First-principles data

We ran r2SCAN on CrS (space group P21/c) and found that its atomic volume is 16.8 Å3/atom. Experiment gives CrS (P63/mmc) a volume of 14.81 Å³/atom (diffraction).

We ran r2SCAN on Sr4CaO5 (space group I4/m) and found that its atomic volume is 16.5 Å3/atom.

When cubic ScPdAuGa (space group F$\bar{4}$3m) is calculated with revTPSS, the atomic volume is 16.5 Å3/atom.

We ran r2SCAN on orthorhombic Ag$_2$AlO(BO$_3$) (space group Pna2$_1$) and found that its atomic volume is 13.2 Å3/atom.

We ran r2SCAN on orthorhombic K$_2$Fe$_2$TiO$_6$ (space group C222$_1$) and found that its atomic volume is 17.6 Å3/atom.

We ran HSE06 on layered LiMoO$_2$ (space group R$\bar{3}$m) and found that its atomic volume is 8.8 Å3/atom.

When tetragonal MoNi$_2$Si$_2$ (space group I4/mmm) is calculated with r2SCAN, the atomic volume is 11.9 Å3/atom.

We ran r²SCAN+rVV10 on trigonal chromium selenide bromide (CrSeBr) (space group P$\bar{3}$m1) and found that its atomic volume is 23.0 Å3/atom.